{"formula": "alpha2-Ti3Ga", "xc": "DFT-PBEsol", "volume per atom [Å3/atom]": 15.7, "experiment": "volume = 16.54 Å³/atom (diffraction)"}
{"formula": "In2AlN2As", "sg": "I-4m2, tetragonal", "xc": "DFT-r2SCAN", "volume per atom [Å3/atom]": 16.9}